## RbBiS2 (space group R-3m)
LDA results
magnetic moment: 0.0 μB/atom

## rhombohedral LaWN3
r2SCAN+D4 results
volume per atom: 13 Å^3/atom

## Sr2MgSb2 (space group Ibam)
PBE results
magnetic moment: 0.0 μB/atom

## anticotunnite Rb2S
r2SCAN+rVV10 results
magnetic moment: 0.0 μB/atom

## MgCd2Fe3O8 (space group C2/m)
r2SCAN+U results
highest magnetic moment on any atom: 3.99 μB
net magnetization: 0.00 T
energy by which FM order is favored over the best competing order: -15 meV per magnetic atom

## OsBe2B3 (space group R3m)
r²SCAN results
magnetic moment: 0.0 μB/atom

## K2Mg2BiSb (space group P4/nmm)
r2SCAN with spin-orbit coupling results
r2SCAN spin splitting at the valence band maximum: 0.000 meV
Rashba parameter at the VBM (r2SCAN): 0.00 eV Å
r2SCAN spin splitting at the conduction band minimum: 0.000 meV
r²SCAN conduction-band-edge Rashba constant: 0.00 eV Å
r2SCAN VBM valley splitting: 0.000 meV

## α-MnTe
PBE results
theoretical E_gap: 0.0 eV
measured: band gap 1.3 eV (NiAs type, bulk crystal)

## Nd3Pt3Sb4 (space group I-43d)
r2SCAN+rVV10 results
volume per atom: 24 Å^3/atom

## Cr2Ta4O13 (space group C2/m)
PBE results
highest magnetic moment on any atom: 2.32 μB
net magnetization: 0.24 T
energy by which FM order is favored over the best competing order: 0.0 meV per magnetic atom

## Li8Tc6O25 (space group P1)
r²SCAN results
volume per atom: 12 Å^3/atom

## LiBaP (space group P-6m2)
PBE results
formation enthalpy: -0.9 eV per atom

## NaScSn (space group Pnma)
r²SCAN results
magnetic moment: 0.0 μB/atom

## MnRuF6 (space group R-3)
r2SCAN+U results
remark: the magnetic order is undecided
highest magnetic moment on any atom: 4.18 μB
net magnetization: 0.33 T

## LuCoSi (space group P63mc)
r²SCAN results
volume per atom: 16 Å^3/atom

## TiW4C5 (space group R-3m), spin polarisation off
r²SCAN results
theoretical density: 13.68 g cm⁻³
cohesive energy: 7.78 eV per atom
total DOS at the Fermi energy: 0.19 per eV per atom

## Zr4Al3 (space group P6/mmm)
PBE results
volume per atom: 20 Å^3/atom

## TiFeCo2Al2 (space group P3m1)
r²SCAN results
theoretical density: 6.50 g cm⁻³
cohesive energy: 4.80 eV per atom

## Mn2TlSbTe (space group P4mm)
r²SCAN results
theoretical minimum direct energy gap: 1.04 eV

## RaSnSe2S (space group Pnma)
HSE06 results
theoretical E_gap: 1.2 eV

## LaYB2N4 (space group R32)
r2SCAN+rVV10 results
theoretical density: 5.28 g cm⁻³
decomposition energy ΔE_d (compound minus competing phases): 47 meV/atom
cohesive energy: 6.67 eV per atom

## Co7Mo9N16 (space group P-3m1)
a learned potential, harmonic, on a structure that the potential relaxed and DFT didn't results
lowest Γ-point optical phonon frequency from a machine-learned potential (negative if imaginary): 88 cm^-1
highest Γ-point phonon frequency without LO-TO splitting (machine-learning potential): 709 cm^-1
lowest cell-doubling zone-boundary phonon frequency (MLIP, imaginary modes shown as negative): 50 cm^-1
frequency of the most unstable phonon mode with a machine-learned interatomic potential (negative, or 0 if all modes are stable): 0 cm^-1
maximum phonon frequency (machine-learning potential): 709 cm^-1
first moment of the normalised phonon DOS from a machine-learned potential: 393 cm^-1

## CdPoO3 (space group Pna21)
r2SCAN+rVV10 results
formation enthalpy: -1.2 eV per atom

## RbK4AlO4 (space group Pmmn)
r²SCAN results
magnetic moment: 0.0 μB/atom

## Cs3Sb (space group Pm-3m)
r²SCAN results
theoretical E_gap: 0.0 eV
measured: Cs3Sb (alloy, Fd-3m): band gap 1.6 eV (300 K)

## BeThO3 (space group Pm-3m)
HSE06 results
theoretical E_gap: 4.0 eV

## BaTa2O6 (space group C2/m)
PBE results
theoretical density: 6.83 g cm⁻³
decomposition energy ΔE_d (compound minus competing phases): 45 meV/atom
cohesive energy: 7.07 eV per atom
measured: BaTa2O6 (hexagonal, P6/mmm): density 7.65 g/cm³ (experimental density)

## NaBaVO4 (space group P3)
r2SCAN+U results
formation enthalpy: -2.8 eV per atom

## LaHSe (space group P-6m2)
derived from diffusion Monte Carlo on cohesion (with LDA's fixed nodes, against r2SCAN) results
DMC lowering of the cohesive energy: -0.23 eV per atom

## K3Fe5S9 (space group P-3m1)
r2SCAN+rVV10 results
formation enthalpy: -0.8 eV per atom

## RbN3 (space group R-3m)
r²SCAN results
volume per atom: 24 Å^3/atom

## BaZrSe3 (space group Pnma)
r²SCAN results
bulk modulus B_0: 63 GPa